Simulation summary

AlVHfC [#164], P-3m1 order with 25% unlike pairs / MACE-MPA-0 (machine-learned potential) / volume 14.3 Å³/atom
fluorite-type LaH2 [Fm-3m] / PET-OMAD-S (machine-learned potential) / volume 14.6 Å³/atom [observed: volume 15.09 Å³/atom (diffraction)]
AlIn2P2Sb [#44], -0.75% biaxial strain in the (100) plane / PBE / volume 27.2 Å³/atom
Pb2ScSbO6 [#44] / PBE / volume 13.9 Å³/atom
Nb5ZrN6 [#65] / r2SCAN / volume 11.0 Å³/atom
Cu3Ag2 [#166] / MACE-MPA-0 (machine-learned potential) / volume 14.6 Å³/atom
RbCr2Mn2O8 [C2/m] / PBE+U / volume 11.5 Å³/atom
Pb2SSe [#115] / AM05 / volume 37.7 Å³/atom
ZnSiO3 [Cm], -1% biaxial strain in the (001) plane / PBEsol / volume 9.8 Å³/atom [observed: unstrained ZnSiO3 (C2/c): volume 11.05 Å³/atom (diffraction)]
In2SbAs [#115], +1% biaxial strain in the (001) plane / PBEsol / volume 31.3 Å³/atom
niobium [#229] / SCAN / volume 18.2 Å³/atom [observed: volume 18.07 Å³/atom (diffraction)]
W3MoS8 [P-6m2] / GFN1-xTB (tight binding) / volume 17.1 Å³/atom
SnPbTe2 [#166] / LDA / volume 31.3 Å³/atom
Cu4ScY3 [#229], +1.5% biaxial strain in the (001) plane / r2SCAN / volume 20.1 Å³/atom
HgZnSTe [P3m1], +1.5% biaxial strain in the (0001) plane / Stillinger-Weber (force field) / volume 27.1 Å³/atom
AlLiNa2H6 [#225], -2% uniaxial strain along [110] / PET-OMAD-S (machine-learned potential) / volume 9.6 Å³/atom
Ni2Co3Si10 [#12] / r2SCAN / volume 12.6 Å³/atom
HfZr [Pm-3m] / PBEsol / volume 21.5 Å³/atom
PdSe2O5 [#15], -3% biaxial strain in the (010) plane / rev-vdW-DF2 / volume 13.9 Å³/atom [observed: unstrained PdSe2O5 (C2/c): volume 14.49 Å³/atom (193 K, diffraction)]
NbTiSr2O6 [#123] / r2SCAN / volume 12.6 Å³/atom
rock-salt gallium nitride [#225] / SCAN / volume 9.4 Å³/atom [observed: GaN (P63mc): volume 11.52 Å³/atom (diffraction)]
hexagonal close-packed rhenium / r2SCAN / volume 14.7 Å³/atom [observed: volume 14.71 Å³/atom (diffraction)]
NiMnVSi [#216], at 16 GPa / PBE / volume 10.9 Å³/atom
Mg4InFeO7 [P63/mmc] / PBE+U / volume 12.3 Å³/atom
w-aluminum nitride / r2SCAN+D4 / volume 10.3 Å³/atom [observed: volume 10.43 Å³/atom (diffraction)]
Rb2SbBr6 [Fm-3m], -3% biaxial strain in the (001) plane / PBEsol / volume 32.3 Å³/atom [observed: unstrained Rb2SbBr6 (I41/amd): volume 34.54 Å³/atom (diffraction)]
Ge3P4 [#227] / PBE / volume 19.8 Å³/atom
zirconium germanate [#119], at 4 GPa / PBEsol / volume 12.2 Å³/atom [observed: ZrGeO4 (I41/a) at ambient pressure: volume 10.41 Å³/atom (diffraction)]
GeSiO4 [#20] / PBE / volume 15.3 Å³/atom
NbTaTi2N4 [#10] / PBE / volume 10.2 Å³/atom
Zn5Hg3Se8 [#6] / LDA / volume 24.1 Å³/atom
SnAuZnLi [#216], at 3 GPa / PET-OMAD-S (machine-learned potential) / volume 16.4 Å³/atom